[DFT-PBEsol] (100) Al₅AsSb₄ surface [Imm2, orthorhombic], 8.6-Å-thick slab: EA = 4.25 eV
[DFT (r2SCAN)] Mg4La2IrCu [Amm2]: average DOS within approximately ±0.4 eV of the Fermi level = 0.559 states/eV per atom
[DFT-PBEsol] BaSrNiMoO6 [F-43m]: calculated electronic band gap = 0.67 eV
[DFT (r2SCAN)] Hf3Te2 [I4/mmm], Au substituting for Hf (13-fold site), 1 in 15: average DOS within approximately ±0.4 eV of the Fermi level = 0.470 states/eV per atom
[DFT-PBEsol] Nb8Ir [I4/mmm], (110) surface, 20.5 Å film: average DOS within approximately ±0.2 eV of the Fermi level = 0.826 states/eV per atom
[r2SCAN+SOC] TiZr₄C₅ [I4/mmm, tetragonal]: average DOS within approximately ±0.2 eV of the Fermi level = 0.124 states/eV per atom
[TASK] (110) Cd₂SeTe surface [I4̄2d, tetragonal], 4.4-Å-thick slab: ionisation energy = 5.81 eV
[DFT-PBEsol] Al₄IrCaSi₂ [P4/mmm, tetragonal], Mg_Ca center, 1 out of 4: average DOS within approximately ±0.4 eV of the Fermi level = 0.228 states/eV per atom
[PET-OMat-S (machine-learned potential)] Fe₂Y₃B₂N₃ [I4/mmm, tetragonal]: elastic constant C44 = 104.3 GPa, ν (Hill average) = 0.236, polycrystalline longitudinal elastic wave velocity vl = 7.227 km/s, transverse sound velocity vt of the polycrystalline aggregate = 4.246 km/s, Debye temperature from elastic wave velocities = 608.8 K
[DFT (r2SCAN)] GaRu₂La₅ [Fmmm, orthorhombic], Y_La center (site 1 of 3), 1 out of 20: energy of substitution = -0.05 eV
[PET-MAD-S 1.6+D3(BJ) (machine-learned potential)] silicon phosphide (SiP) [R3̄m, rhombohedral], sheet, 1-layer slab: cleaving energy = 0.29 J/m²
[PET-OMat-S (machine-learned potential)] C14 Fe₂Hf [P6₃/mmc, hexagonal], Nb_Hf center, 1 out of 12: energy of substitution = 0.55 eV
[WC] Cs3Au2Br [P4/mmm], (101) surface, 8.0 Å film (remark: doubtful: it includes the strain energy of another functional's geometry): surface energy per unit area = 0.26 J/m²
[DFT (r2SCAN)] Sn₃TaS₆Se₂ [Pm, monoclinic]: average DOS within approximately ±0.4 eV of the Fermi level = 0.167 states/eV per atom
[DFT-PBEsol] (110) CuNiCoTi surface [P4mm, tetragonal], 6.3-Å-thick slab: surface energy per unit area = 2.20 J/m²
[hybrid DFT (HSE06)] (101) W₂La₃N₆ surface [I4/mmm, tetragonal], 11.7-Å-thick slab: average DOS within approximately ±0.2 eV of the Fermi level = 0.170 states/eV per atom
[DFT (r2SCAN)] (101̄0) NiHfGe surface [P6₃mc, hexagonal], 10.6-Å-thick slab: average DOS within approximately ±0.2 eV of the Fermi level = 0.586 states/eV per atom
[DFT (LDA)] Mo₂WTaSe₈ [Cm, monoclinic], Sb_Mo center (site 1 of 2), 1 out of 4: average DOS within approximately ±0.4 eV of the Fermi level = 0.436 states/eV per atom
[DFT-PBEsol] bridgmanite (magnesium metasilicate), Br_O center (4-fold site), 1 out of 24 (remark: doubtful): energy of substitution = 10.58 eV
[OFR2] Mg2CoZn3 [R-3m], neutral Zn-on-Mg antisite, 24-atom cell: average DOS within approximately ±0.4 eV of the Fermi level = 0.464 states/eV per atom
[hybrid DFT (HSE06)] 2H-BaNiO3 [P63/mmc], (11-20) surface, 8.4 Å film: EA = 3.64 eV
[DFT-PBEsol] HgAg₂O₄ [I4₁/a, tetragonal], Zn_Ag center, 1 out of 8 (remark: doubtful: the moment doesn't fit the electron count, so bands are partly filled on this k-mesh): calculated largest Eg near the Fermi energy = 0.440 eV, calculated energy gap between occupied and unoccupied states = 0.000 eV
[HISS+SOC] AuCuV₁₀ [C2/m, monoclinic]: atomic volume = 13.2 Å3/atom
[hybrid DFT (HSE06)] nickel(II) telluride (NiTe) [R3m, rhombohedral]: average DOS within approximately ±0.4 eV of the Fermi level = 0.346 states/eV per atom
[r2SCAN+SOC] HfZr5TiN7 [Cm]: average DOS within approximately ±0.4 eV of the Fermi level = 0.339 states/eV per atom
[DFT-PBEsol] MoHf₄Ge₃ [C2/c, monoclinic], Zn_Ge center (next to 2 Ge and 8 Hf), 1 out of 12: average DOS within approximately ±0.4 eV of the Fermi level = 0.587 states/eV per atom
[DFT (r2SCAN)] (010) monoclinic Bi₂Rh surface, 10.2-Å-thick slab: mean NN distance = 2.659 Å, geometric slab thickness excluding atomic radii = 8.942 Å, smallest interatomic separation = 2.589 Å
[DFT-PBEsol] V₃B₂ [P4/mbm, tetragonal]: atomic volume = 9.6 Å3/atom; vs lab value: volume 10.02 Å³/atom (diffraction)
[DFT (r2SCAN)] PtSn₃S₆Te₂ [Cm, monoclinic], neutral V_S center (site 1 of 4), supercell of 24 atoms: calculated energy gap between occupied and unoccupied states = 0.124 eV
[vdW-DF-cx] GaInSb₂ [C222, orthorhombic], Cd_In center, 1 out of 8: average DOS within approximately ±0.4 eV of the Fermi level = 0.385 states/eV per atom
[hybrid DFT (HSE06)] MnP-type NiSi [Pnma], (001) surface, 5.5 Å film: calculated electronic band gap = 0.00 eV; vs lab value: bulk NiSi (Pnma): band gap 0 eV (a metal, no gap)
[GAM] LaCrAs2 [R-3m]: total magnetic moment per atom = 0.73 μB per atom